fluorite magnesium fluoride by PBE => cell volume per atom 10.4 A^3/atom; vs expt.: MgF2 (P42/mnm): volume = 10.88 Å³/atom (diffraction)